Simulation summary

formula; space group; case; method; remark; result; expt.
CsMnSb; #129; -; DFT (PBEsol); -; maximum spin magnetic moment on a single atom 3.655 μ_B; ordered moment 4.31 μB (for Mn, at 10 K, by neutron diffraction)
cubic potassium manganese chloride; -; -1% biaxial strain in the (111) plane; PBEsol+DMFT; -; "largest persistent d-electron local moment in the paramagnet 4.849 μ_B; highest instantaneous on-site magnetic moment of the d electrons 4.864 μ_B"; -
β-mercury sulfide; #216; +3.6% uniaxial strain along [110]; mBJ; -; "E_onset (α = 10 μm⁻¹) 2.194 eV; reflectance R at λ = 589 nm 21.56 %; n at 589 nm 2.650; imaginary part of the refractive index at 589 nm 0.439; n at 193 nm 2.414; imaginary part of the refractive index at 193 nm 0.768"; unstrained HgS (F-43m): refractive index 3.37 (at 589 nm, 4-coordinate polymorph)
Ga5InN6; #10; on the lattice of Sc5InN6; r2SCAN meta-GGA; doubtful: a control may not isolate what it is meant to, or may not be quite as described; hole effective mass mh* harmonically averaged over directions 0.746 m_0; -
AlCrPt6; #123; on the lattice of CrPt6In; OFR2; -; "density of states within about 0.2 eV of the Fermi energy 1.117 states/eV per atom; spin polarization near EF 42.48 %; maximum spin magnetic moment on a single atom 2.990 μ_B"; -
ordered Sn0.5Ge0.5; #216; -; DFT (PBEsol); -; atomic volume 28.6 Å^3/atom; -
NTe; Cmcm; started as Cmcm; RPA@r²SCAN; -; E_form 1.00 eV/atom; -
RuW; #221; on the lattice of TiRu; PBEsol+DMFT; -; "largest persistent d-electron local moment in the paramagnet 0.344 μ_B; highest instantaneous on-site magnetic moment of the d electrons 1.554 μ_B; m*/m_band 1.258"; -
ordered YAs0.5Sb0.5; #194; -; DFT (PBEsol); -; density of states within about 0.4 eV of the Fermi energy 0.261 states/eV per atom; -
NiRu3W2; #8; -2.4% biaxial strain in the (100) plane; HSE06 hybrid DFT; -; calculated E_gap 0.00 eV; -
In4Ti7; #166; +1% uniaxial strain along [0001]; BEEF-vdW; doubtful; maximum spin magnetic moment on a single atom 0.609 μ_B; -
ordered In0.75Ga0.25Te0.25Se0.75; #160; -; PBEsol+D3(BJ); doubtful: the gap is so narrow that the bands may be inverted; electron effective mass m* 0.07 m_0; -
Mg2PbS3; P-3m1; -; DFT (PBEsol); -; electron effective mass m* 0.37 m_0; -
C6H16O4P2; #2; -; optPBE-vdW; doubtful; hole effective mass mh* harmonically averaged over directions 1.839 m_0; -
MgSnTe2; #129; -; PET-OMAD-S (machine-learned potential); -; "C44 14.39 GPa; VRH Poisson's ratio 0.272; polycrystalline longitudinal elastic wave velocity vl 3.675 km/s; transverse acoustic velocity vT in polycrystalline form 2.057 km/s; elastic-constant Debye temperature TD 223.2 K"; -
bromine (Br); #64; -; GW (G0W0 from r²SCAN); -; calculated lowest direct bandgap 3.196 eV; -